Calculated properties

Compound & Space group & Case & Theory & Remark & net magnetization [μB/atom] & experimental value \\
\hline
CoPt3 & Pm-3m & - & vdW-DF2 & - & 0.71 & saturation moment per atom = 0.7 μB \\
Al2Co2Ti & I4/mmm & pressurized to 2 GPa & GGA-PBEsol & - & 0.51 & - \\
MoCo2Au2 & P-3m1 & - & LAK & - & 0.76 & - \\
D03 GaFe3 & - & - & HSE06 hybrid DFT & - & 2.21 & - \\
GaCoF6 & R-3 & - & GGA-PBEsol & - & 0.50 & - \\
In4TiSc3 & I4/mmm & at the lattice parameters of LuSc3In4 & HSE06 hybrid DFT & - & 0.37 & - \\
Au9Nb2Ti & P-3m1 & - & r²SCAN+D3(BJ)-ATM & - & 0.63 & - \\
nickel(II) orthosilicate (Ni2SiO4) & Fd-3m & -1.5% isotropic strain within the (111) plane & GGA-PBEsol & - & 0.57 & - \\
NiCoTi & Imma & - & GGA-PBEsol & - & 0.04 & - \\
PbPd2Mn & Fm-3m & +1.2% isotropic strain within the (001) plane & DFT-LDA & - & 1.05 & - \\
MnGa4 & Im-3m & - & rSCAN & - & 0.00 & - \\
OsSmGe3 & I4mm & at the lattice parameters of LaOsGe3 & r2SCAN meta-GGA & - & 1.13 & - \\
MnSrCs2Br6 & P-3m1 & - & r2SCAN meta-GGA & - & 0.50 & - \\
TiAl3-type Pd3V & - & -2% isotropic strain within the (001) plane & optB88-vdW & - & 0.14 & - \\
FeBaTeO6 & P312 & - & r2SCAN meta-GGA & doubtful & 0.44 & - \\
Cu3Ti & Pm-3m & at the lattice parameters of TiPd3 & GGA-PBEsol & - & 0.32 & - \\
VNbF6 & I4/mmm & +4.5% isotropic strain within the (001) plane & GGA-PBEsol & - & 0.00 & - \\
Mn2RuSi & F-43m & - & GGA-PBEsol & doubtful & 0.50 & - \\
NiSr2BaO4 & C2/c & - & GGA-PBEsol & - & 0.25 & - \\
Cd3Ti4 & P6/mmm & at the lattice parameters of Ti4In3 & r2SCAN meta-GGA & - & 0.21 & - \\
Zn2Ag2Eu & I4/mmm & at the lattice parameters of CaAg2Zn2 & DFT-LDA & - & 1.40 & - \\
AuPtIrMn & Pmmm & - & HSE06 hybrid DFT & - & 0.00 & - \\
VRbCl3 & P63/mmc & - & r2SCAN meta-GGA & not the ground state & 0.60 & - \\
Mn2Y4Zn5Mg & I4mm & - & HSE06 hybrid DFT & - & 0.66 & - \\
VWSe2Te2 & P3m1 & - & r²SCAN+rVV10 & - & 0.17 & - \\
Na2Fe2OS2 & I4/mmm & - & r2SCAN meta-GGA & - & 1.14 & - \\
TlFeB2O6 & R-3 & - & PBEsol+SOC & not the ground state & 0.50 & - \\
cubic manganese hexafluorozirconate & Fm-3m & +1% isotropic strain within the (001) plane & r²SCAN+rVV10 & - & 0.62 & - \\
monoclinic wolframite-type copper(II) tungstate & P2/c & +1% isotropic strain within the (010) plane & r2SCAN meta-GGA & not the ground state & 0.17 & - \\
SmKSe2 & R-3m & - & HISS & - & 1.25 & - \\
Au2Ti & I4/mmm & +2.4% isotropic strain within the (100) plane & LDA (VWN) & - & 0.08 & - \\
TaCrBa2O6 & Fm-3m & - & PBEsol+U & not the ground state & 0.30 & - \\